Calculated properties

## hexagonal Al2AuAgO4 in P-6m2, #187, uniaxial strain ε = +3% along [0001]
r2SCAN results
mean transverse strain: -0.519 %

## tetragonal SnAl2ZnN4 in I-42m, #121
BEEF-vdW results
volume: 12 Å³/atom

## rhombohedral lead titanium oxide in R3m, #160, cell parameters taken from PbHfO3
PBEsol results
lowest optical phonon at the zone centre (negative if imaginary): 65.53 cm⁻¹
mean electronic relative permittivity: 6.449
long-wavelength refractive index (mean over directions): 2.539
birefringence (extraordinary less ordinary index): -0.336
measured: unstrained PbTiO3 (P4mm): electronic permittivity = 6.25; unstrained PbTiO3 (tetragonal, P4mm): refractive index = 2.75 (at 589 nm)

## tetragonal MnFr2I4Cl2 in I4/mmm, #139
HISS results
volume: 41 Å³/atom

## orthorhombic ordered Ta0.5Nb0.5VN2 in Pmm2, #25
r2SCAN+SOC results
density of states within about 0.2 eV of the Fermi level: 0.083 states/eV per atom

## CsSnCO3F in P-6m2
PBEsol results
hole mass (harmonic mean over directions): 0.570 m_e

## Ba2Sr2Mg4SiGe3 in I4mm
optB88-vdW results
remark: doubtful: it includes the strain energy of another functional's geometry
formation energy: -0.6 eV/atom

## rhombohedral ordered Mg0.8Zn0.2Se in R3m, #160
HSE06 results
formation energy: -1.3 eV/atom

## rhombohedral SnCsP in R3m, #160
PBEsol results
volume: 32 Å³/atom

## cubic Ir3CaB in Pm-3m, #221
r2SCAN+rVV10 results
remark: doubtful: it includes the strain energy of another functional's geometry
formation energy: -0.4 eV/atom

## cubic RhNa2 in Fm-3m, #225
PBEsol results
formation energy: 0.9 eV/atom

## orthorhombic Ag2AuZr in Pmm2, #25
HSE06 results
density of states within about 0.2 eV of the Fermi level: 0.515 states/eV per atom
mean Fermi velocity: 5.262 10⁵ m/s

## trigonal CuNi2 in P-3m1, #164
r2SCAN results
lattice constant a: 2.475 Å
lattice constant c: 6.102 Å
density: 9.279 g/cm³
mean distance to the nearest neighbour: 2.455 Å
mean distance from Cu to its 12 nearest neighbours: 2.491 Å

## rhombohedral ScAsO3 in R3m, #160
PBEsol results
formation energy: -2.4 eV/atom

## tetragonal PtSrGe3 in I4mm, #107, under uniaxial strain of +3.6% in the [001] direction, other dimensions fixed
PET-MAD-S 1.6 (machine-learned potential) results
remark: without LO-TO splitting
highest zone-center phonon frequency: 201 cm-1

## monoclinic silver(I) carbonate in P21/m, #11, external pressure of 2.5 GPa
PBEsol results
volume: 12 Å³/atom
measured: Ag2CO3 (P21/m) at ambient pressure: volume = 12.57 Å³/atom (diffraction)

## orthorhombic Mo3Ru2Nb in Amm2, #38
PET-OMAD-S (machine-learned potential) results
remark: doubtful: the cell is unstable against strain in DFT
bulk modulus: 254 GPa

## ScMoSnN in P-3m1
PET-OMAD-S (machine-learned potential) results
volume: 15 Å³/atom

## B6As5N in P31m
HSE06 results
computed band gap: 1.6 eV

## tetragonal NbTaN in P4/nmm, #129
PBEsol results
volume: 13 Å³/atom

## HfZr3Zn2N2 in Cm
HSE06 results
density of states within about 0.4 eV of the Fermi level: 0.346 states/eV per atom
energy of mixing from Hf2ZnN and Zr2ZnN in the R-3m structure: -2.522 meV/atom

## monoclinic Ti2SnSe6 in C2/m, #12
r2SCAN+rVV10 results
volume: 24 Å³/atom

## hexagonal ordered W0.5Mo0.5S2 in P-6m2, #187, under biaxial strain of +3% in the (0001) plane
N12-SX results
computed band gap: 0.7 eV
measured: unstrained W0.5Mo0.5S2 (alloy, P63/mmc): band gap = 1.4 eV (photoluminescence at ambient conditions)

## Hf2Ti3VIn2C2 in Fmmm
r2SCAN results
density of states within about 0.4 eV of the Fermi level: 0.727 states/eV per atom
highest zone-centre vibration of the computed cell: 638.5 cm⁻¹